Simulation summary

| Formula | Space group | Functional | Compression modulus [GPa] | experimental value |
|---|---|---|---|---|
| NbSb<sub>2</sub> (niobium diantimonide) | C2/m, no. 12 | PBEsol | 108 | - |
| Hf5BN3 | P3m1 | r2SCAN | 218 | - |
| Fe<sub>2</sub>VAl | P4/mmm, no. 123 | r2SCAN | 239 | - |
| SnO2 | P21/c | r2SCAN+rVV10 | 201 | SnO2 (P42/mnm): bulk modulus 205 GPa |
| Ta8SeS | P21/m | r2SCAN | 120 | - |
| ZrTaC2 | R-3m | LDA | 302 | - |
| SiHSeF | Pm | r2SCAN+rVV10 | 16 | - |
| Ni<sub>10</sub>Co<sub>5</sub>O<sub>16</sub> | R-3m, no. 166 | r2SCAN+U | 198 | - |
| MgZr<sub>4</sub>O<sub>9</sub> | C2/m, no. 12 | r2SCAN | 171 | - |
| LaY<sub>2</sub>AuO<sub>6</sub> | P-1, no. 2 | r2SCAN | 135 | - |
| In<sub>4</sub>SbAsP<sub>2</sub> | Pc, no. 7 | r2SCAN+rVV10 | 61 | - |
| MgIn<sub>3</sub>Te<sub>4</sub> | Pm-3m, no. 221 | r2SCAN | 48 | - |
| Hf<sub>3</sub>Ti<sub>3</sub>N<sub>5</sub> | Cm, no. 8 | r2SCAN | 239 | - |
| GaAl<sub>3</sub>Ge<sub>2</sub>SbAs<sub>3</sub> | R3m, no. 160 | r2SCAN | 68 | - |
| Y<sub>2</sub>GaTe | Cmcm, no. 63 | r2SCAN+rVV10 | 69 | - |
| Ba<sub>6</sub>Ga<sub>10</sub>Al<sub>2</sub>O<sub>23</sub>(O<sub>2</sub>) | C2, no. 5 | r2SCAN | 76 | - |
| Al<sub>3</sub>SbBr<sub>6</sub> | P2<sub>1</sub>, no. 4 | r2SCAN | 7 | - |
| Na<sub>2</sub>CaMn<sub>2</sub>V<sub>2</sub>SiO<sub>12</sub> | I4<sub>1</sub>/acd, no. 142 | r2SCAN | 113 | - |
| Sr<sub>2</sub>HfSe<sub>4</sub> | Pbca, no. 61 | r2SCAN+rVV10 | 52 | - |
| Mg<sub>3</sub>Pd<sub>2</sub>Te | I4/mmm, no. 139 | r2SCAN | 26 | - |
| ScHfN<sub>2</sub> | P6<sub>3</sub>/mmc, no. 194 | r2SCAN | 243 | - |
| V<sub>2</sub>WRe<sub>4</sub>Al | I4/mmm, no. 139 | r2SCAN | 302 | - |
| Co<sub>3</sub>NiRh<sub>4</sub>Ga<sub>8</sub> | Pm-3m, no. 221 | r2SCAN | 189 | - |
| defect chalcopyrite HgGa2S4 | I-4 | r2SCAN+rVV10 | 46 | bulk modulus 48.1 GPa (defect chalcopyrite, powder, high-pressure experiment) |